DFT results

Within PBEsol+DMFT, Mn3SnGe2 (P6/mmm) is found to have a max. long-lived d moment (PM state) of 2.015 μ_B and a highest instantaneous on-site magnetic moment of the d electrons of 2.657 μ_B.
monoclinic wolframite-type CuWO4 (P2/c) was studied in OFR2 (remark: not the ground state), where its magnetic moment per atom equals 0.17 Bohr magnetons per atom.
BaY2O4 (barium yttrium oxide) (Cmcm) (at the lattice parameters of BaLa2O4) was studied in MACE-MPA-0 (machine-learned potential) (remark: without LO-TO splitting), where its maximum zone-center phonon frequency (no LO-TO splitting) equals 488 1/cm.
face-centered cubic palladium (uniaxial strain ε = +1.6% along [111]) was studied in r2SCAN-L, where its volume per atom equals 15.4 Å3/atom. Experiment gives unstrained Pd (Fm-3m) a volume of 14.71 Å³/atom (diffraction).
Within M06-2X, Pb3SiO8 (R-3) is found to have a computed VBM–CBM gap of 3.70 eV.
Within HSE06, MgLa2SnO6 (R-3) (uniaxial strain ε = +2.4% along [0001]) is found to have a frequency of the lowest Γ-point optical mode (negative values denote imaginary frequencies) of -57.18 1/cm.
K2Li2SeTe (P4mm) was studied in LDA, where its frequency of the lowest Γ-point optical mode (negative values denote imaginary frequencies) equals 81.57 1/cm, its mean clamped-ion dielectric constant equals 4.465, its static refractive index n(0) averaged over directions equals 2.113 and its signed birefringence (n_ε − n_ω) equals -0.064.
Within HSE06, AuInI4 (I-4) is found to have a volume per atom of 44.9 Å3/atom.
SrCu2Te2 (I4/mmm) was studied in HSE12s+SOC, where its computed min. direct gap equals 1.306 eV and its hole effective mass m_h* harmonically averaged over directions equals 0.244 m0.
SrNiCuAl (R3m) was studied in r2SCAN, where its calculated density equals 4.832 g cm⁻³, its avg. NN distance r_NN equals 2.576 angstrom, its unit-cell edge length a equals 4.211 angstrom, its lattice constant c equals 15.90 angstrom and its mean Al-site bond distance (CN = 6) equals 2.454 angstrom.
Within HSE06, YPdAgGe2 (I-4m2) is found to have an electronic DOS in a window of about ±0.2 eV centered on the Fermi energy of 0.264 states/eV per atom, a polycrystalline shear modulus in the Voigt-Reuss-Hill approximation of 42.91 GPa, an aggregate Young's modulus Y (VRH) of 113.8 GPa, a single-crystal elastic constant C11 of 153.9 GPa, a single-crystal elastic constant C12 of 72.99 GPa and a single-crystal elastic constant C13 of 89.12 GPa.
Within PET-MAD-S 1.6 (machine-learned potential), SrPbSO6 (P312) is found to have a volume per atom of 13.4 Å3/atom.